DFT results

ordered GaTe0.25Se0.75 (space group P3m1, trigonal), -1.5% uniaxial strain along [1-100] / HSE06@PBE / calculated smallest direct gap 1.204 eV
L12 MnPt3 (space group Pm-3m), at 3 GPa / PET-OMat-S (machine-learned potential) / volume 14.9 Å³/atom; vs experimental value: MnPt3 (Pm-3m) at ambient pressure: volume 14.83 Å³/atom (diffraction)
yttrium phosphide (YP) (space group Fm-3m, cubic) / GGA-PBEsol / density 4.527 g/cm³ / mean distance to the nearest neighbour 2.801 Å / lattice constant a 5.603 Å / mean distance from the P site to its 6 nearest neighbours 2.801 Å; vs experimental value: density 4.388 g/cm³ (X-ray), a = 5.661 Å (NaCl type)
CsKAgScCl6 (space group P4/nmm, tetragonal) / GGA-PBEsol (remark: doubtful) / mean electron mass 2.52 m_e
ordered Hf0.25Ti0.75O2 (space group Cm, monoclinic), +3.6% biaxial strain in the (001) plane / HSE06 hybrid DFT / calculated smallest direct gap 4.015 eV
HfGeSi2O8 (space group Imm2, orthorhombic) / AM05 / hole mass (harmonic mean over directions) 1.592 m_e
Ga3Al2Sb2As3 (space group R3m) / MACE-MPA-0 (machine-learned potential) / energy of formation -0.25 eV/atom
germanium telluride (GeTe) (space group P63/mmc, hexagonal) / WC / bulk modulus 56 GPa; vs experimental value: GeTe (rhombohedral, R3m): bulk modulus 38.7 GPa (ceramic, 300 K, derived from ultrasonic sound velocities)